Simulation summary

According to DFT (PBE), ordered Hf0.25Ti0.75Si (Pmmm) ((010) biaxial strain, ε = +1.5%) has a lattice constant a of 3.752 Å, a lattice constant b of 4.274 Å, a lattice constant c of 7.759 Å, a density of 5.797 g/cm³, a mean distance to the nearest neighbour of 2.679 Å and a shortest distance from Ti to its first shell of neighbours of 2.651 Å.

According to r²SCAN+D3(BJ), t-tellurium ((0001) biaxial strain, ε = -1.6%) has a lattice constant a of 4.394 Å, a lattice constant c of 6.000 Å, a density of 6.337 g/cm³, a mean distance to the nearest neighbour of 2.861 Å, a shortest distance from Te to its first shell of neighbours of 2.861 Å and a longest distance from Te to its first shell of neighbours of 2.861 Å. In the lab, unstrained Te (hexagonal-rhombohedral, metallic, P3121) shows a density of 6.24 g/cm³. In the lab, unstrained Te (trigonal, P3121) shows a = 4.46 Å.

At the DFT (PBEsol) level, Ga2InO6Y (P-3m1) ((0001) biaxial strain, ε = -3%) shows a lattice constant a of 3.313 Å, a lattice constant c of 12.20 Å, a density of 6.292 g/cm³, a mean distance to the nearest neighbour of 1.989 Å, a shortest distance from Ga to its first shell of neighbours of 1.913 Å and a longest distance from Ga to its first shell of neighbours of 1.966 Å.

At the DFT (PBEsol) level, CdO6Rb2Se2 (R-3m) shows a lattice constant a of 5.754 Å, a lattice constant c of 19.64 Å, a density of 4.754 g/cm³ and a mean distance to the nearest neighbour of 1.997 Å. When CdO6Rb2Se2 (R-3m) is measured, a = 5.75, c = 19.669 Å (298 K, diffraction).

According to r2SCAN meta-GGA, Ca3H2I4 (I4/mmm) has a lattice constant a of 9.050 Å, a lattice constant c of 8.595 Å, a density of 2.971 g/cm³, a mean distance to the nearest neighbour of 2.650 Å, a shortest distance from I to its first shell of neighbours of 3.051 Å and a longest distance from I to its first shell of neighbours of 3.203 Å.

At the DFT (PBEsol) level, thortveitite-type magnesium pyroarsenate (C2/m) shows a lattice constant a of 6.474 Å, a lattice constant b of 8.614 Å, a lattice constant c of 4.801 Å, a density of 3.945 g/cm³, a mean distance to the nearest neighbour of 1.766 Å and a β of the conventional cell of 102.5 °. Experiment gives it a = 6.567, b = 8.524, c = 4.739 Å (X-ray diffraction, on the paper's own axes) and a density of 3.982 g/cm³ (thortveitite type, directly measured density).

At the DFT (PBEsol) level, InScO3 (P63/mmc) shows a lattice constant a of 3.431 Å, a lattice constant c of 12.54 Å, a density of 5.399 g/cm³ and a mean distance to the nearest neighbour of 2.082 Å.

According to DFT (PBE), tetragonal indium monotelluride (-2.25% [110] uniaxial strain) has a lattice constant a of 8.521 Å, a lattice constant c of 7.227 Å, a density of 6.139 g/cm³, a mean distance to the nearest neighbour of 3.032 Å, a shortest distance from Te to its first shell of neighbours of 2.847 Å and a longest distance from Te to its first shell of neighbours of 2.855 Å. Measurements on unstrained InTe (B37, I4/mcm) find a = 8.444, c = 7.136 Å. Measurements on unstrained InTe (tetragonal, I4/mcm) find a density of 6.29 g/cm³.

According to DFT (PBEsol), cadmium metastannate (C2/m) has a lattice constant a of 11.98 Å, a lattice constant b of 3.257 Å, a lattice constant c of 7.339 Å, a density of 6.758 g/cm³, a mean distance to the nearest neighbour of 2.058 Å and a β of the conventional cell of 106.7 °. In the lab, CdSnO3 (perovskite type, Pnma) shows a density of 7.615 g/cm³ (X-ray cell volume).

According to DFT (PBEsol), AgCu2Ga (F-43m) has a lattice constant a of 6.010 Å, a density of 9.322 g/cm³ and a mean distance to the nearest neighbour of 2.602 Å.

According to DFT (PBE), WMoGe2Si2 (P4mm) has a lattice constant a of 3.281 Å, a lattice constant c of 8.087 Å, a density of 9.177 g/cm³, a mean distance to the nearest neighbour of 2.645 Å, a shortest distance from Si to its first shell of neighbours of 2.633 Å and a longest distance from Si to its first shell of neighbours of 2.770 Å.

According to DFT (PBEsol), antiperovskite tetracobalt nitride (spin-paired calculation) has a lattice constant a of 3.628 Å, a density of 8.682 g/cm³ and a mean distance to the nearest neighbour of 1.964 Å. Experiment gives Co4N (Pm-3m) a = 3.738 Å.

At the PBE+D3(BJ) level, I2PRb5 (P4/mmm) shows a lattice constant a of 6.091 Å, a lattice constant c of 11.94 Å, a density of 2.669 g/cm³, a mean distance to the nearest neighbour of 3.545 Å, a shortest distance from P to its first shell of neighbours of 3.754 Å and a longest distance from P to its first shell of neighbours of 3.754 Å.

At the DFT (PBE) level, fluorite-type CoSi2 (Fm-3m) (+2% uniaxial strain along [111]) shows a lattice constant a of 5.373 Å, a density of 4.931 g/cm³, a mean distance to the nearest neighbour of 2.322 Å, a shortest distance from Co to its first shell of neighbours of 2.322 Å, a longest distance from Co to its first shell of neighbours of 2.341 Å and a mean transverse strain of -0.581 %. In experiments on unstrained CoSi2 (Fm-3m), the density is 4.9 g/cm³ (300 K). In experiments on unstrained CoSi2 (cubic, Fm-3m), a = 5.365 Å.

At the DFT (PBEsol) level, MoNiP2 (P-3m1) ((0001) biaxial strain, ε = +0.8%) shows a lattice constant a of 3.336 Å, a lattice constant c of 5.497 Å, a density of 6.788 g/cm³, a mean distance to the nearest neighbour of 2.319 Å, a shortest distance from Ni to its first shell of neighbours of 2.267 Å and a longest distance from Ni to its first shell of neighbours of 2.267 Å.

According to DFT (PBE), Ba2CaWO6 (I4/m) has a lattice constant a of 5.970 Å, a lattice constant c of 8.528 Å, a density of 6.496 g/cm³ and a mean distance to the nearest neighbour of 2.154 Å. Experimentally, Ba2CaWO6 (I4/m) has a = 5.93, c = 8.397 Å (diffraction).

According to DFT (PBE), GeN8Si2Sn3 (Pm) has a lattice constant a of 8.218 Å, a lattice constant b of 3.201 Å, a lattice constant c of 8.343 Å, a density of 5.123 g/cm³, a mean distance to the nearest neighbour of 1.855 Å and a β of the conventional cell of 118.1 °.

According to r2SCAN meta-GGA, MoNb2Ru9 (P4/mmm) ((110) biaxial strain, ε = -4.5%) has a lattice constant a of 3.848 Å, a lattice constant c of 11.09 Å, a density of 12.10 g/cm³, a mean distance to the nearest neighbour of 2.604 Å, a shortest distance from Mo to its first shell of neighbours of 2.604 Å and a longest distance from Mo to its first shell of neighbours of 2.833 Å.

At the DFT (PBEsol) level, hafnium nitride (P6_3mc) shows a lattice constant a of 3.466 Å, a lattice constant c of 5.588 Å, a density of 11.00 g/cm³ and a mean distance to the nearest neighbour of 2.109 Å. In experiments on HfN (Fm-3m), the density is 14 g/cm³ (theoretical density).

According to PBE+D3(BJ), Hf3S4Se2 (P-3m1) (+1% biaxial strain in the (0001) plane) has a lattice constant a of 3.674 Å, a lattice constant c of 17.52 Å, a density of 6.662 g/cm³, a mean distance to the nearest neighbour of 2.572 Å, a shortest distance from Se to its first shell of neighbours of 2.672 Å and a longest distance from Se to its first shell of neighbours of 2.672 Å.

At the PBE+D3(BJ) level, Al2MgS2Se2 (R-3m) ((0001) biaxial strain, ε = -1.6%) shows a lattice constant a of 3.725 Å, a lattice constant c of 37.66 Å, a density of 3.307 g/cm³, a mean distance to the nearest neighbour of 2.292 Å, a shortest distance from Mg to its first shell of neighbours of 2.538 Å and a longest distance from Mg to its first shell of neighbours of 2.538 Å.

At the DFT (PBE) level, CCr2NTi4 (P-3m1) shows a lattice constant a of 2.960 Å, a lattice constant c of 13.56 Å, a density of 5.188 g/cm³ and a mean distance to the nearest neighbour of 2.259 Å.

According to DFT-LDA, chromium(III) telluride (R-3) (+3.6% [0001] uniaxial strain) has a lattice constant a of 6.570 Å, a lattice constant c of 17.72 Å, a density of 7.322 g/cm³, a mean distance to the nearest neighbour of 2.652 Å, a shortest distance from Te to its first shell of neighbours of 2.647 Å and a longest distance from Te to its first shell of neighbours of 2.670 Å. Experiment gives unstrained Cr2Te3 (P-31c) a density of 7 g/cm³.

At the PBE+D3(BJ) level, LiNbNCl (P-6m2) shows a lattice constant a of 3.058 Å, a lattice constant c of 12.53 Å, a density of 4.889 g/cm³, a mean distance to the nearest neighbour of 2.238 Å, a shortest distance from Cl to its first shell of neighbours of 2.568 Å and a longest distance from Cl to its first shell of neighbours of 2.568 Å.